Simulation summary

crystal	space group	system	theory	remark	result	experimental value
Mg	Fm-3m	-	revPBE	-	calculated energy gap 0.00 eV	Mg (hex, P63/mmc): band gap = 0 eV (a metal, no gap)
Ga2In2SSe3	P3m1	-	PBE+D3(BJ)	-	formation energy per atom -0.53 eV atom⁻¹	-
3R-MoSe2	R3m	-2% biaxial strain in the (0001) plane	PBE+D3(BJ)	-	calculated energy gap 0.81 eV	MoSe2 (3-layer polytype, R3m): optical gap = 1.4 eV (nanostructure, 2 layers, 4 K, photoluminescence)
GeBi2Sb2Se7	P3m1	-	HSE06@PBE	doubtful: the step to a band edge, which was taken from another method's bands, may not hold here	calculated direct gap Eg,dir 0.337 eV	-
ZnCdSe2	R3m	+3% biaxial strain in the (0001) plane	GGA-PBEsol	without LO-TO splitting	highest-frequency Γ mode without LO–TO splitting 208 1/cm	-
HgCd2MgTe4	Pm	+2.25% shear strain between [010] and [100]	PET-OMat-S (machine-learned potential)	-	strain energy per atom 0.877 meV/atom; τ_shear 0.340 GPa	-
AgNiCo2	R3m	-	r²SCAN	doubtful: it includes the strain energy of another functional's geometry	formation energy per atom 0.24 eV atom⁻¹	-
Ga2Zr3	P4/mbm	+4.5% shear strain between [100] and [001]	r²SCAN	-	calculated energy gap 0.00 eV	-
MoHfSi	Pnma	+4.5% shear strain between [010] and [001]	PET-MAD-S 1.6 (machine-learned potential)	-	strain energy per atom 13.13 meV/atom; τ_shear 5.697 GPa	-
GeSiO4	I-4	+2.4% biaxial strain in the (110) plane, other dimensions held	PBE0@PBE	-	calculated energy gap 7.43 eV	-
AgTa	P4/nmm	+3% shear strain between [110] and [001]	GGA-PBEsol	-	DOS within ~0.2 eV of EF 0.817 states/eV per atom; ⟨vF⟩ 4.091 10⁵ m/s; strain energy per atom 4.306 meV/atom; τ_shear 2.648 GPa	-
Ag2KBN2	I4/mmm	-	DFT-LDA	-	elastic constant C44 2.11 GPa	-
ZnHgCdTe3	P3m1	+0.8% uniaxial strain along [11-20]	PBE+D3	-	calculated energy gap 0.17 eV	-
GaAlN2	P3m1	+0.8% biaxial strain in the (0001) plane	GW (G₀W₀@PBE)	-	calculated direct gap Eg,dir 4.107 eV	-
Al3YN4	Pm	-	GGA-PBE	-	average Y-site bond length (4 nearest neighbors) 2.202 angstrom	-
CdO	Fm-3m	-	DFT-LDA	-	density ρ 8.448 g/cm3; average nearest-neighbor distance 2.328 angstrom; a-axis lattice constant 4.656 angstrom; average Cd-site bond length (6 nearest neighbors) 2.328 angstrom	density = 8.15 g/cm³ (rock-salt), a = 4.695 Å (298 K)
HgZnSe2	P3m1	+1.6% biaxial strain in the (0001) plane	PBE+D3	-	calculated energy gap 0.00 eV	-
TaSbO5	Pm	+3.6% uniaxial strain along [010], other dimensions held	HSE06@PBE	-	calculated energy gap 2.15 eV	-
TiZrSe2Te2	-	atomically thin sheet, +0.75% biaxial strain in its plane	r²SCAN	-	strain energy per atom 1.091 meV/atom; average in-plane stress (tensile positive) 0.549 N/m	-
V2W2S7Se	Pm	-	r²SCAN+rVV10	-	magnetic moment 0.15 μB per atom	-
PdNi3	Fm-3m	-	GGA-PBE	-	a-axis lattice constant 5.804 angstrom; density ρ 9.599 g/cm3; average nearest-neighbor distance 2.513 angstrom; distance from palladium to the closest atom in its first coordination shell 2.513 angstrom; largest Pd–ligand distance in the first coordination shell 2.513 angstrom	-
Nb5TaP6	R32	at 3 GPa	GGA-PBE	-	a-axis lattice constant 5.722 angstrom; lattice constant c 19.99 angstrom; density ρ 7.306 g/cm3; average nearest-neighbor distance 2.532 angstrom; average P-site bond length (6 nearest neighbors) 2.532 angstrom	-
In	R-3m	-	DFT-LDA	doubtful	DOS within ~0.4 eV of EF 0.413 states/eV per atom	-
Zn2Cd3MgS6	P3m1	+2% biaxial strain in the (0001) plane	GGA-PBEsol	-	direction-averaged hole mass mh (harmonic mean) 0.387 mₑ	-